First-principles data

| compound | symmetry | system | functional | remark | calculated energy band gap [eV] | expt. |
|---|---|---|---|---|---|---|
| trigonal Mg2Al2S3Te2 | No. 164 | at 3 GPa | HSE06+D3 | - | 2.78 | - |
| tetragonal Li2TlI3 | No. 115 | at 4 GPa | HSE | - | 3.21 | - |
| monoclinic SnGe2SeTeS | No. 8 | - | HISS | doubtful: it relaxed to a cell whose proportions differ from the given one's by over 8% | 0.52 | - |
| monoclinic bismuth sulfide bromide (BiSBr) | No. 11 | -0.8% biaxial strain in the (100) plane | DD-r²SCANH | - | 2.55 | unstrained BiSBr (Pnma): band gap 1.95 eV (experimental value quoted from Springer Materials) |